Simulation summary

Within rVV10, tetragonal VYbO4 [I4_1/amd] is found to have a μ_spin(Yb) of 0.86 μ_B.
Within r²SCANh, YbPO4 [I41/amd] is found to have a μ_spin(Yb) of 0.99 μ_B.
Within PBEsol, pyrochlore Ti2Yb2O7 is found to have a μ_spin(Yb) of 0.78 μ_B. When it is measured, the ordered moment is 0.95 μB (for Yb, at 0.06 K, by neutron diffraction, on a powder).
YbAs [Fm-3m] was studied in r²SCAN-L, where its μ_spin(Yb) equals 0.00 μ_B. Experimentally, it has an ordered moment of 0.82 μB (for Yb).
YbP [Fm-3m] was studied in revPBE, where its μ_spin(Yb) equals 0.00 μ_B. As measured, YbP (Fm-3m) has an ordered moment of 0.79 μB (for Yb).
orthorhombic FeYbO3 was studied in revPBE+D3, where its μ_spin(Yb) equals 0.54 μ_B and its μ_spin(Fe) equals 2.56 μ_B.